DFT results

At the r2SCAN+rVV10 level, a (010)-oriented GeS₂Sn surface in Cm, monoclinic (7.9 Å thick layer) (remark: doubtful: it includes the strain energy of another functional's geometry) shows a γ_surf of 0.25 J/m².
At the rev-vdW-DF2 level, a two-dimensional structure of NbPdS₆Ta in Cm, monoclinic (2-layer slab) shows a mean density of states in a window of roughly ±0.2 eV centred on EF of 0.164 states/eV per atom.
At the DFT-r2SCAN level, a (001)-oriented film of MnTe₂ (thickness of about 8 Å, with substitution of the outermost Mn by Ti) (remark: doubtful) shows a mean density of states in a window of roughly ±0.2 eV centred on EF of 0.157 states/eV per atom and a spin polarization near the Fermi level of 59.08 %.
According to PBE+D3(BJ), a two-dimensional structure of BiSSbTe₂ in R3m, rhombohedral (2-layer slab) has a calculated minimum vertical band gap of 0.405 eV.
According to DFT-PBEsol, In3Al2P3As2 in Cm has a formation energy from the elements of -0.32 eV/atom.
At the DFT-PBEsol level, a neutral vacancy on the nitrogen sublattice (VN) (next to 4 In and 2 Sc) in AlIn₂N₆Sc₃ in Cm, monoclinic (supercell of 36 atoms) shows a mean outward NN displacement Δr around the defect of -0.001 Å and a maximum change in position of a host atom of 0.099 Å.
When BN (P-6m2) is measured, the optical gap is 6.04 eV (deep-UV cryogenic micro-photoluminescence of the exciton). At the HSE06@PBE level, BN in P6̄m2, hexagonal shows a calculated largest spacing between adjacent energy levels near the Fermi level of 5.642 eV and a calculated E_LUMO − E_HOMO of 5.642 eV.
At the DFT-PBE level, a (001)-oriented film of N₅Ta₃ (with a thickness of about 10 Å) shows an ionization potential (IP) of 4.68 eV.